Calculated properties

MoTe2, neutral Te vacancy in a sheet, 36-atom cell
functional: HSE06 hybrid DFT
remark: doubtful
ionization potential: 5.2 eV

beta-gallia
functional: PBE0@PBE
theoretical widest gap near the Fermi level: 4.845 eV
theoretical gap between filled and empty levels: 4.845 eV
expt.: band gap 4.8 eV (β, 298 K)

α-lead monoxide
functional: DFT-LDA
theoretical smallest direct gap: 1.946 eV
expt.: smallest direct gap 2.84 eV (300 K, optical absorption)

alpha-molybdic oxide in Pnma, no. 62, two-dimensional (2D) nanosheet, 1L
functional: optB88-vdW
theoretical band gap: 1.7 eV
expt.: bulk MoO3 (orthorhombic layered, Pnma): band gap 3.0 eV

Al2Cr3TiC2 in P3m1, no. 156
functional: DFT (PBE)
density of states within about 0.4 eV of the Fermi level: 0.682 states/eV per atom

NbTaPdS6 in Cm, no. 8, neutral point defect Ta_{i}, 27-atom simulation cell
functional: rev-vdW-DF2
density of states within about 0.4 eV of the Fermi level: 0.301 states/eV per atom

Ba2SrTi3O9 in Pmm2, Ta substituting for Ti (site 1 of 2), 8.33% Ta
functional: r2SCAN meta-GGA
theoretical widest gap near the Fermi level: 2.361 eV
theoretical gap between filled and empty levels: 0.000 eV

Mg2SeTe in Pmn21, no. 31
functional: DFT (PBEsol)
lattice constant a: 4.379 Å
lattice constant b: 7.635 Å
lattice constant c: 7.061 Å
density: 3.590 g/cm³
mean distance to the nearest neighbour: 2.625 Å
mean distance from Se to its 4 nearest neighbours: 2.597 Å

calcium disilicide (CaSi2), (11-20) thin film, ≈10-Å-thick layer
functional: DFT (PBE)
work function: 4.0 eV

AlGaInP3(010) surface in Imm2, no. 44, 5.9 Å thick layer
functional: DFT (PBEsol)
ionization potential: 5.3 eV

YInB2N4 in Cm, (010) surface, 4.3 Å film
functional: DFT (PBEsol)
remark: doubtful: it includes the strain energy of another functional's geometry
surface energy: 1.5 J/m²

aluminium tantalate (AlTaO4) in C2/m, no. 12, (001) surface, 18.6 Å thick layer
functional: WC
ionization potential: 6.9 eV

RuPt in P-6m2, neutral N interstitial, 36-atom cell, Pt-rich
functional: DFT (PBEsol)
remark: doubtful
defect formation energy: 1.0 eV

SnZrSe4 in C2/m, no. 12, two-dimensional (2D) nanosheet, 1L
functional: SevenNet-0 (machine-learned potential)
remark: doubtful: it includes the strain energy of another functional's geometry
energy of formation: -0.9 eV per atom

hcp metallic rhodium(0001) surface in P63/mmc, no. 194, 4.3 Å thick layer
functional: DFT-LDA
density of states within about 0.2 eV of the Fermi level: 1.829 states/eV per atom

ZrHf2Se3Te3 in P3m1, no. 156, point defect Cl_{Te} (site 1 of 3), 16.7% Cl doping
functional: r2SCAN+D3(BJ)
density of states within about 0.4 eV of the Fermi level: 0.242 states/eV per atom